Calculated properties

Formula & Space group & System & Method & Remark & Result & experiment \\
\hline
hexagonal Rh$_5$Pt & P-62m & - & GGA-PBEsol & - & electronic DOS in a window of about ±0.2 eV centered on the Fermi energy 1.750 states/eV per atom; modulus of rigidity (Hill average) 110.5 GPa; modulus of elasticity (Hill average) 294.3 GPa; elastic stiffness c11 474.9 GPa; elastic stiffness c12 183.2 GPa; elastic stiffness c13 213.2 GPa & - \\
tetragonal SrSe$_3$ & P-42$_1$m & - & WC & - & CBM effective mass 0.46 m0 & - \\
rhombohedral ordered CdS0.25Se0.25Te0.5 & R3m & - & Stillinger-Weber (force field) & - & average volume per atom 29.9 Å³ per atom & - \\
tetragonal AlN & P4$_2$/mnm & (110) plane strained biaxially by -1% & GGA-PBEsol & without LO-TO splitting & highest Γ-point phonon frequency 822 cm^-1 & AlN (F-43m): highest zone-centre phonon = 646 cm⁻¹ (film, infrared spectroscopic ellipsometry) \\
cubic PbCoFeTa & F-43m & - & PET-OMat-S (machine-learned potential) & - & average volume per atom 15.3 Å³ per atom & - \\
rhombohedral Y$_2$LaSi$_6$ & R-3m & - & RPA@r2SCAN & doubtful: it includes the strain energy of another functional's geometry & heat of formation -0.50 eV atom⁻¹ & - \\
tetragonal Pd$_4$PtNiMg$_6$ & I4/mmm & - & r2SCAN+rVV10 & - & electronic DOS in a window of about ±0.4 eV centered on the Fermi energy 0.291 states/eV per atom; alloy formation enthalpy from the P4/mmm parent compounds Mg$_3$PtPd$_2$ and Mg$_3$NiPd$_2$ -8.557 meV/atom & - \\
trigonal Hg$_2$Mg$_2$S$_3$Se & P3m1 & - & PET-OMat-S (machine-learned potential) & - & elastic stiffness c44 15.29 GPa; isotropic Poisson ratio (VRH) 0.345; polycrystalline longitudinal sound velocity 3.769 km s⁻¹; transverse wave speed c$_T$ in a polycrystalline solid 1.835 km s⁻¹; θ$_D$ from elastic constants 207.5 K & - \\
orthorhombic IrGe$_2$ & Pnnm & - & DFT-LDA & - & heat of formation -0.27 eV atom⁻¹ & - \\
Lu6CoRhNi4 & I4/mmm & - & vdW-DF-cx & doubtful: it includes the strain energy of another functional's geometry & heat of formation -0.50 eV atom⁻¹ & - \\
orthorhombic Nb$_3$Mo$_3$AgAl & Pmm2 & - & DFT-LDA & - & electronic DOS in a window of about ±0.2 eV centered on the Fermi energy 1.104 states/eV per atom & - \\
rhombohedral LaBN$_2$ & R-3m & ε$_{biax}$ = -2.25% in the (10-10) plane, all other strains zero & M08-HX & - & calculated energy gap 5.48 eV & - \\